{"compound": "ordered SnS1.5Se0.5", "space_group": "Cm, No. 8", "system": "two-dimensional structure, 1L", "method": "r²SCAN+rVV10", "hole conductivity effective mass (directional harmonic mean) [m₀]": 0.466}
{"compound": "Al6GaBP8", "space_group": "I-4m2", "system": "neutral Al-on-P antisite (next to 1 B), 32-atom cell", "method": "DFT-PBEsol", "remark": "doubtful", "net spin magnetisation per cell [μB]": 0.444, "highest spin moment of any atom [μB]": 0.031}
{"compound": "Cr2VO4", "space_group": "Fd-3m, No. 227", "system": "neutral O vacancy, 28-atom cell, chemical potentials of the pure elements", "method": "DFT-PBE", "remark": "doubtful: it includes the strain energy of another functional's geometry", "defect formation enthalpy ΔH_f [eV]": 4.83}
{"compound": "TaC", "space_group": "P3m1", "method": "DFT-PBE", "DOS near E_F (about ±0.4 eV) [states/eV per atom]": 0.432}
{"compound": "WTe2", "system": "two-dimensional structure", "method": "DFT-PBE", "unit-cell edge length a [Å]": 3.490, "unit-cell parameter b [Å]": 6.312, "geometric thickness (center to center of the outermost atoms) [Å]": 4.179}
{"compound": "NiGe", "system": "(010) surface slab, ≈10 Å thick, Ni → Pt substitution at the outermost Ni sites", "method": "DFT (LDA)", "DOS near E_F (about ±0.2 eV) [states/eV per atom]": 0.347}
{"compound": "(110) Hf2Ta3 surface", "space_group": "C2/m, No. 12", "system": "8.8 Å thick film", "method": "DFT-PBE", "DOS near E_F (about ±0.2 eV) [states/eV per atom]": 1.316}
{"compound": "(100) Cd2ZnS2Se surface", "space_group": "I-4m2, No. 119", "system": "8.1 Å thick film", "method": "vdW-DF-cx", "calculated band-gap energy [eV]": 1.72}
{"compound": "Hf2Zr2N3", "space_group": "R3m, No. 160", "method": "PET-MAD-S 1.6 (machine-learned potential)", "second-order elastic constant C11 [GPa]": 301.6, "second-order elastic constant C12 [GPa]": 105.8, "second-order elastic constant C13 [GPa]": 99.76, "second-order elastic constant C33 [GPa]": 350.1, "second-order elastic constant C44 [GPa]": -4.52}
{"compound": "Hg3Zn3TeS2Se3", "space_group": "P31m, No. 157", "method": "DFT-PBE", "bulk elastic modulus [GPa]": 48}
{"compound": "(001) Ta3N5 surface", "space_group": "Cmcm, No. 63", "system": "10.2 Å thick film", "method": "RPBE", "ionisation energy [eV]": 4.53, "expt.": "Ta3N5 (orthorhombic, Cmcm): ionisation energy = 6.2 eV (nanostructure, UPS)"}
{"compound": "SiO2", "space_group": "I4/mcm", "system": "neutral Si interstitial, 24-atom cell", "method": "PBE0@PBE", "remark": "doubtful", "calculated maximum bandgap in the neighbourhood of the Fermi energy [eV]": 3.986, "expt.": "undoped SiO2 (phase not stated): band gap = 9.0 eV (300 K)"}
{"compound": "ordered Hf0.5Ti0.5N", "space_group": "P4/mmm, No. 123", "method": "DFT-PBEsol", "DOS near E_F (about ±0.2 eV) [states/eV per atom]": 0.381, "mean Fermi speed [10⁵ m/s]": 7.807}
{"compound": "SrTiO3", "space_group": "P63/mmc, No. 194", "system": "neutral Sr vacancy (9-fold site), 30-atom supercell", "method": "DFT-r2SCAN", "remark": "doubtful", "net spin magnetisation per cell [μB]": 1.997}
{"compound": "LaAu", "space_group": "Cmcm", "system": "(010) surface, 22.7 Å film", "method": "DFT-PBEsol", "work function φ [eV]": 2.78}
{"compound": "WPt", "space_group": "Pmma", "method": "SevenNet-l3i5 (machine-learned potential)", "E_f [eV per atom]": -0.27}
{"compound": "(0001) CrSi2-type HfSn2 surface", "system": "7.6 Å thick film", "method": "DFT-PBEsol", "work function φ [eV]": 4.07}
{"compound": "ordered Cs0.5Rb0.5I", "space_group": "P4/mmm, No. 123", "system": "neutral Cs-on-Rb antisite, 32-atom supercell", "method": "DFT-PBEsol", "mean outward relaxation of the nearest neighbours around the defect [Å]": 0.041, "largest displacement of a host atom [Å]": 0.042}
{"compound": "ordered Sc0.5In0.5N", "space_group": "P4/mmm, No. 123", "system": "neutral Sc vacancy, 32-atom cell, chemical potentials of the pure elements", "method": "DFT-PBEsol", "defect formation enthalpy ΔH_f [eV]": 8.85}
{"compound": "(11-20) Ga3PAsSb surface", "space_group": "P3m1, No. 156", "system": "4.1 Å thick film", "method": "DFT-PBEsol", "electron affinity χ [eV]": 3.80}
{"compound": "(100) Cu2TlTe2 surface", "space_group": "I4/mmm, No. 139", "system": "7.8 Å thick film", "method": "DFT (LDA)", "remark": "doubtful: it includes the strain energy of another functional's geometry", "surface energy σ [J/m^2]": 0.46}
{"compound": "YAl7N8", "space_group": "Cmmm", "system": "C substituting for N (site 2 of 3), 12.5% C", "method": "DFT-PBEsol", "unit-cell edge length a [Å]": 5.916, "unit-cell parameter b [Å]": 8.404, "c-axis lattice parameter [Å]": 5.985, "average bond length at the dopant site (6 nearest neighbors) [Å]": 2.138, "relative variation of the volume per atom [%]": 1.853}
{"compound": "(010) ordered Zr0.5Ti0.5S2 surface", "space_group": "P21/m, No. 11", "system": "7.3 Å thick film", "method": "DFT-HSE06", "calculated band-gap energy [eV]": 1.81}
{"compound": "ordered NiGe0.5Si0.5", "space_group": "Pmm2, No. 25", "method": "PW91", "DOS near E_F (about ±0.2 eV) [states/eV per atom]": 0.310, "mean Fermi speed [10⁵ m/s]": 5.878}